First-principles data

* Mg4ZnS3Se2 in R3m, +1% biaxial strain in (0001), no Poisson relaxation: DFT (r2SCAN) (remark: without LO-TO splitting) top zone-centre optical mode 394 cm^-1
* Mo3Rh in Fm-3m: hybrid DFT (HSE06) (remark: without LO-TO splitting) top zone-centre optical mode 191 cm^-1
* TaV2SiC4 in P3m1: hybrid DFT (HSE06) (remark: without LO-TO splitting) top zone-centre optical mode 765 cm^-1
* MgZnSe2 in R-3m: DFT (r2SCAN) (remark: without LO-TO splitting) top zone-centre optical mode 272 cm^-1
* SrAg2S2 in P-3m1: DFT-PBEsol (remark: without LO-TO splitting) top zone-centre optical mode 260 cm^-1
* zircon ScVO4: DFT (r2SCAN) (remark: without LO-TO splitting) top zone-centre optical mode 934 cm^-1; vs observed: highest zone-centre phonon = 914.2 cm⁻¹ (powder, Raman)
* Cs2KRbCa4Sb4 in I4mm, ε_[100] = -0.5%, uniaxial: DFT-PBEsol (remark: without LO-TO splitting) top zone-centre optical mode 223 cm^-1
* MgHfBi in P4/nmm: HISS (remark: without LO-TO splitting) top zone-centre optical mode 235 cm^-1
* CsKPdGe2 in P-6m2, +1% biaxial strain in the (10-10) plane: DFT (r2SCAN) (remark: without LO-TO splitting) top zone-centre optical mode 382 cm^-1
* SnPbSeTe in Pmm2: hybrid DFT (HSE06) (remark: without LO-TO splitting) top zone-centre optical mode 126 cm^-1
* CsIO3 in R3m, on the lattice of RbIO3: PET-OMAD-S (machine-learned potential) (remark: without LO-TO splitting) top zone-centre optical mode 661 cm^-1
* Mg4GeSe5 in I4/m: HSEsol (remark: doubtful: the cell's symmetry or starting geometry may have kept it from a lower structure; without LO-TO splitting) top zone-centre optical mode 241 cm^-1